DFT results

1. NaCaB₅O₆(OH)₆·5H₂O (P1̄, no. 2): r2SCAN+D4 average volume per atom 8.2 Å^3/atom [expt.: volume = 8.61 Å³/atom (diffraction)]
2. cubic Laves phase GdIr₂: r²SCAN average volume per atom 18.0 Å^3/atom [expt.: volume = 17.93 Å³/atom (diffraction)]
3. Na₂In₂GeSe₆ (Cc, no. 9): GGA-PBEsol average volume per atom 28.6 Å^3/atom [expt.: volume = 28.33 Å³/atom (293 K, diffraction)]
4. YNiAl₂ (Cmcm, no. 63): HSEsol average volume per atom 17.3 Å^3/atom
5. barium diazide (Ba(N₃)₂) (P2₁/m, no. 11): r2SCAN0 average volume per atom 16.1 Å^3/atom
6. TiFe (Pm-3m): OFR2 average volume per atom 12.5 Å^3/atom [expt.: volume = 13.18 Å³/atom (diffraction)]
7. AgPd(IO3)3 (P-1): revPBE+D3 average volume per atom 15.6 Å^3/atom [expt.: volume = 15.61 Å³/atom (173 K, diffraction)]
8. K₄Si₂₃ clathrate: MS2 average volume per atom 19.9 Å^3/atom [expt.: volume = 20.24 Å³/atom (diffraction)]
9. EuIrGe₃ (I4mm, no. 107): RPBE average volume per atom 20.6 Å^3/atom
10. terbium(III) nitride (TbN) (Fm3̄m, no. 225): RPBE average volume per atom 15.5 Å^3/atom [expt.: volume = 15.01 Å³/atom (diffraction)]
11. AlB2-type LuB2 (P6/mmm): PBE0 average volume per atom 11.2 Å^3/atom [expt.: volume = 11.26 Å³/atom (diffraction)]
12. manganese(II) aluminate spinel (Fd3̄m, no. 227): revTPSS average volume per atom 9.9 Å^3/atom
13. alpha-BaZn2As2 (Pnma): LDA average volume per atom 21.6 Å^3/atom [expt.: volume = 23.19 Å³/atom (diffraction)]
14. Pt₂Al₃ (P3̄m1, no. 164): GGA-PBE average volume per atom 16.3 Å^3/atom
15. CsCu₂I₃ (Cmcm, no. 63): r2SCAN0 average volume per atom 36.1 Å^3/atom [expt.: volume = 35.30 Å³/atom (diffraction)]
16. xenotime-type lutetium(III) phosphate: r2SCAN+D4 average volume per atom 11.4 Å^3/atom [expt.: volume = 11.40 Å³/atom (diffraction)]
17. L12 Pd₃Pb: rev-vdW-DF2 average volume per atom 17.0 Å^3/atom [expt.: volume = 16.16 Å³/atom (diffraction)]
18. cubic strontium titanium trioxide: AM05 average volume per atom 11.8 Å^3/atom [expt.: volume = 11.91 Å³/atom (diffraction)]
19. cubic strontium metagermanate: optB88-vdW average volume per atom 11.3 Å^3/atom [expt.: SrGeO3 (C2/c): volume = 15.91 Å³/atom (293 K, diffraction)]
20. cristobalite-type boron orthophosphate (I4̄, no. 82): revPBE+D3 average volume per atom 10.5 Å^3/atom [expt.: volume = 10.38 Å³/atom (diffraction)]
21. β-K3AlF6 (I4/m): GGA-PBE average volume per atom 16.1 Å^3/atom
22. NiSO₄·H₂O (C2/c, no. 15): optB88-vdW average volume per atom 9.5 Å^3/atom [expt.: volume = 9.52 Å³/atom (273 K, diffraction)]
23. NiB (Cmcm): PET-OMat (a learned potential that was trained on PBE), at its own relaxed structure and not DFT's average volume per atom 8.0 Å^3/atom [expt.: volume = 8.02 Å³/atom (diffraction)]
24. hcp elemental terbium (P6₃/mmc, no. 194): rev-vdW-DF2 average volume per atom 31.0 Å^3/atom [expt.: volume = 32.13 Å³/atom (diffraction)]